Simulation summary

r2SCAN+D3(BJ) predicts that the Ge_O defect in ferroelectric LiTaO3 (substitution level 1/24) has a theoretical widest gap near the Fermi level of 2.709 eV and a theoretical gap between filled and empty levels of 0.780 eV. In the lab, undoped LiTaO3 (R3c) shows a band gap of 4.71 eV (UV absorption edge).
r2SCAN predicts that Y2CN2O2 [P6_3/mmc] has a theoretical widest gap near the Fermi level of 4.351 eV and a theoretical gap between filled and empty levels of 4.351 eV.
DD-RSH-CAM gives Zn7S4Se3 [Cm] a theoretical widest gap near the Fermi level of 3.150 eV and a theoretical gap between filled and empty levels of 3.150 eV.
HSE06 predicts that the Sb_i^0 defect in LaMnSbO6 [P312] (27 atoms per supercell) has a theoretical widest gap near the Fermi level of 2.120 eV, a theoretical gap between filled and empty levels of 0.000 eV, a net spin moment of the cell of 14 μB and a largest spin moment on one atom of 3.989 μB.
HSE06 gives Ba4SeTe3 [Pmmm] a theoretical widest gap near the Fermi level of 2.359 eV and a theoretical gap between filled and empty levels of 2.359 eV.
r2SCAN gives Sr4OCl6 [P6_3mc] a theoretical widest gap near the Fermi level of 5.343 eV and a theoretical gap between filled and empty levels of 5.343 eV.
HSE06+D3(BJ) predicts that the Va_I^0 defect in paraelectric SbSI (24 atoms per supercell) has a theoretical widest gap near the Fermi level of 1.273 eV and a theoretical gap between filled and empty levels of 0.000 eV. Measurements on undoped SbSI (paraelectric, Pnma) find an optical gap of 1.95 eV (300 K, optical absorption edge).
HISS gives a 2D sheet of In3SeF7 a theoretical widest gap near the Fermi level of 5.028 eV and a theoretical gap between filled and empty levels of 5.028 eV.
HSE06+D3(BJ) predicts that portlandite CaH2O2 has a theoretical widest gap near the Fermi level of 6.134 eV and a theoretical gap between filled and empty levels of 6.134 eV.
r2SCAN+D3(BJ)-ATM predicts that FrCu3S2 [P-3m1] has a theoretical widest gap near the Fermi level of 1.809 eV and a theoretical gap between filled and empty levels of 1.809 eV.
DD-r2SCANH gives the Br_F defect in NaLi2MoF6 [R-3] (substitution level 1/24) a theoretical widest gap near the Fermi level of 7.775 eV, a theoretical gap between filled and empty levels of 7.775 eV, a net spin moment of the cell of 12 μB and a largest spin moment on one atom of 2.035 μB.
HSE06 predicts that the Al_Ga^0 defect in In3Ga2Al2As7 [I-4m2] (28 atoms per supercell) has a theoretical widest gap near the Fermi level of 1.264 eV and a theoretical gap between filled and empty levels of 1.264 eV.
HSE06 gives the Ge_Te defect in B8 MgTe (4.17% Ge substitution) a theoretical widest gap near the Fermi level of 0.925 eV, a theoretical gap between filled and empty levels of 0.925 eV, a net spin moment of the cell of 2 μB and a largest spin moment on one atom of 0.518 μB. Measurements on undoped MgTe (phase not stated) find a band gap of 3.5 eV (approximate).
HSE06 gives the S_O defect (site 1 of 6) in La3LuO6 [Pm] (substitution level 1/18) a theoretical widest gap near the Fermi level of 4.662 eV and a theoretical gap between filled and empty levels of 4.662 eV.
r2SCAN predicts that the Va_K^0 defect (site 2 of 2) in K2CaSnO4 [P2/m] (32 atoms per supercell) has a theoretical widest gap near the Fermi level of 2.744 eV and a theoretical gap between filled and empty levels of 0.000 eV.
HSE06 gives Sr2ScSbO6 [I4/m] a theoretical widest gap near the Fermi level of 5.644 eV and a theoretical gap between filled and empty levels of 5.644 eV.